Simulation summary

perovskite potassium magnesium fluoride, under 6 GPa / PW91 / electron effective mass: 0.52 m_e
α′-Ag3In (space group Pm-3m), at 2.5 GPa / PBEsol / Poisson's ratio (Hill average): 0.382 / longitudinal speed of sound in a polycrystal: 3.885 km/s / transverse speed of sound in a polycrystal: 1.699 km/s / elastic Debye temperature: 220.7 K
LaScO3 (lanthanum scandate) (space group P-6m2) / PBEsol / bulk modulus: 117 GPa
GaAl2P2As (space group P3m1), on the lattice of InAl2P2As / rSCAN (remark: doubtful) / electron effective mass: 0.36 m_e
antifluorite lithium selenide / WC / hole mass (harmonic mean over directions): 0.564 m_e
KBr (space group Pm-3m) / LDA / calculated band gap: 4.18 eV [measured: KBr (rock-salt, Fm-3m): band gap = 7.5 eV (approximate)]
Ge3C (space group P-4m2) / r²SCAN / formation energy: 0.53 eV/atom
hexagonal close-packed lutetium, -1% [0001] uniaxial strain / PBE / volume: 28.8 Å³/atom [measured: unstrained Lu (P63/mmc): volume = 29.69 Å³/atom (diffraction)]